Simulation summary

compound	symmetry	case	functional	volume [Å³/atom]	experiment
Bi4S3	R-3m	-	rev-vdW-DF2	28	-
YZr2Au4Zn	R-3m	-	MACE-MPA-0 (machine-learned potential)	21	-
PbSn4HgSe6	P2/m	biaxial ε_∥ = +1%, (010) plane	DFT-r2SCAN	27	-
C5H12N2S	P2_1/c	-	r2SCAN+D4	9	volume = 9.82 Å³/atom (293 K, diffraction)
Ta2N	P-31m	biaxial ε_∥ = -0.75%, (0001) plane	DFT-HSE06	13	-
Co2NiAl4	R-3m	-	DFT-r2SCAN	13	-
TiCo2NiSi4	Pm	-	DFT-r2SCAN	12	-
InN	F-43m	-	DFT-HSE06	15	InN (P63mc): volume = 15.39 Å³/atom (diffraction)